We ran vdW-DF-cx on RbCuVN2 (P-4m2) and found that its V/N is 16 Å³/atom.
We ran PET-MAD-S 1.6 (machine-learned potential) on NaLiFe2P2 (P4mm) (-0.5% biaxial strain in the (001) plane) and found that its strain energy E<sub>s</sub> is 0.398 meV per atom and its avg. in-plane stress (+ = tension) is -0.828 GPa.
When rhombohedral AlF<sub>3</sub> is calculated with PBE, the V/N is 12 Å³/atom. Experimentally, it has a volume of 10.90 Å³/atom (diffraction).
We ran PBE on the barium strontium titanium oxide Ba<sub>2</sub>SrTi<sub>3</sub>O<sub>9</sub> (P-3m1) (-3% uniaxial strain along [11-20], other dimensions held) and found that its calculated minimum direct band gap is 1.817 eV.
We ran LAK on Si2SnGe (P-4m2) and found that its formation energy is 0.2 eV/atom.
We ran LDA on GaMn (P4/mmm) (on the lattice of NiMn) and found that its DOS within ~0.4 eV of E<sub>F</sub> is 1.339 states/eV per atom and its highest spin moment of any atom is 1.040 Bohr magnetons.
When YAl4BN6 (P3m1) is calculated with PBE, the length of lattice vector a is 3.150 Å, the c lattice constant is 15.41 Å, the mass density is 3.657 g/cm3, the mean nearest-neighbour distance is 1.854 Å, the smallest first-neighbour distance of boron is 1.504 Å and the longest center-to-vertex distance in the B coordination polyhedron is 1.504 Å.
We ran r²SCAN on As1 Co1 P1 Pd1 (Pmm2) and found that its DOS within ~0.2 eV of E<sub>F</sub> is 0.459 states/eV per atom.
When beta-CuCl (-1.5% biaxial strain in the (0001) plane) is calculated with GFN1-xTB (tight binding), the lowest zone-centre optic mode frequency (negative when imaginary) is 50.77 cm^-1.
When C1 Ge2 Si1 (P-4m2) (-1% biaxial strain in the (100) plane) is calculated with GFN1-xTB (tight binding), the calculated E<sub>gap</sub> is 0.0 eV.
When TiC (P3m1) is calculated with PBE (remark: without LO-TO splitting), the maximum zone-center phonon frequency (no LO-TO splitting) is 1002 cm^-1.
When the niobium chromium selenide Nb<sub>2</sub>CrSe<sub>4</sub> (C2/m) (+2% uniaxial strain along [100]) is calculated with r²SCAN (remark: doubtful), the calculated E<sub>gap</sub> is 0.0 eV.
When NaReO4 (I41/a) (on the lattice of AgReO4) is calculated with PBE (remark: doubtful), the hole effective mass (harmonic mean over directions) is 4.592 m_e.
We ran PBEsol on huntite-type LaFe<sub>3</sub>B<sub>4</sub>O<sub>12</sub> (+1.5% biaxial strain in the (0001) plane, other dimensions held) (remark: not the ground state) and found that its highest spin moment of any atom is 4.059 Bohr magnetons, its strain energy E<sub>s</sub> is 6.142 meV per atom and its avg. in-plane stress (+ = tension) is 6.739 GPa.
When Bi1 Sb3 Se1 Te5 (Cm) (+2.4% biaxial strain in the (100) plane, other dimensions held) is calculated with PBE+D3(BJ), the strain energy E<sub>s</sub> is 10.60 meV per atom and the avg. in-plane stress (+ = tension) is 2.166 GPa.
When Sr<sub>2</sub>In<sub>2</sub>AlPb intermetallic (P3m1) (+3.6% uniaxial strain along [1-100]) is calculated with PBE, the V/N is 31 Å³/atom.
When Fe<sub>2</sub>CoMn intermetallic (P4/mmm) is calculated with MACE-MPA-0 (machine-learned potential), the V/N is 11 Å³/atom.
We ran PBE on Cu2InAlO4 (C2/m) (+1.6% uniaxial strain along [010]) (remark: doubtful) and found that its hole effective mass (harmonic mean over directions) is 2.450 m_e.
When Ge3 Si2 Sn1 (Imm2) (-1% uniaxial strain along [010]) is calculated with LDA, the strain energy E<sub>s</sub> is 0.985 meV per atom and the uniaxial stress σ (positive in tension) is -1.316 GPa.
When Y2InN3 (I4/mmm) is calculated with PBE, the V/N is 14 Å³/atom.
When a free-standing 2D crystal of Sb2 Te3 (+1% biaxial strain in its plane) is calculated with HSE06@PBE, the calculated minimum direct band gap is 1.187 eV.
When Co1 Ge1 Ni1 Si1 (P2<sub>1</sub>) (+3.6% uniaxial strain along [010]) is calculated with TPSS, the V/N is 12 Å³/atom.
When the tantalum niobium phosphide TaNb<sub>3</sub>P<sub>4</sub> (C2) (-0.5% uniaxial strain along [100]) is calculated with PBEsol, the longest center-to-vertex distance in the Ta coordination polyhedron is 2.524 Å and the mean strain normal to the load axis is 0.142 %.
We ran EAM (force field) on CuAl3 (P4/mmm) and found that its V/N is 16 Å³/atom.
We ran PET-OMat-S (machine-learned potential) on Li<sub>3</sub>LaBi<sub>2</sub> intermetallic (P-3m1) (+2% biaxial strain in the (0001) plane, other dimensions held) and found that its strain energy E<sub>s</sub> is 5.330 meV per atom and its avg. in-plane stress (+ = tension) is 1.658 GPa.
When the manganese zinc telluride MnZn<sub>5</sub>Te<sub>6</sub> (P3m1) is calculated with PET-OMat-S (machine-learned potential), the formation energy is -0.4 eV/atom.
We ran LDA (VWN) on the tin magnesium sulfide SnMgS<sub>2</sub> (P4mm) and found that its calculated E<sub>gap</sub> is 0.6 eV.
When a free-standing 2D crystal of Ge2 S5 Sb1 Sc1 (+1% biaxial strain in its plane) is calculated with TPSS (remark: doubtful), the EA is 5.7 eV.
When a free-standing 2D crystal of Ge1 Se2 Sn1 (+4.8% biaxial strain in its plane) is calculated with HSE06, the calculated minimum direct band gap is 1.956 eV.
We ran r²SCAN on the lithium chromium niobium oxide LiCrNbO<sub>4</sub> (P4<sub>3</sub>22) and found that its total magnetic moment per atom is 0.6 Bohr magnetons per atom.
We ran PBEsol on As2 Ga4 P1 Sb1 (I-42m) and found that its formation energy is -0.3 eV/atom.
When the hafnium titanium oxide HfTiO<sub>4</sub> (P2/c) (+1% uniaxial strain along [001], other dimensions held) is calculated with PBE, the mean nearest-neighbour distance is 1.952 Å, the smallest first-neighbour distance of titanium is 1.905 Å and the longest center-to-vertex distance in the Ti coordination polyhedron is 2.096 Å.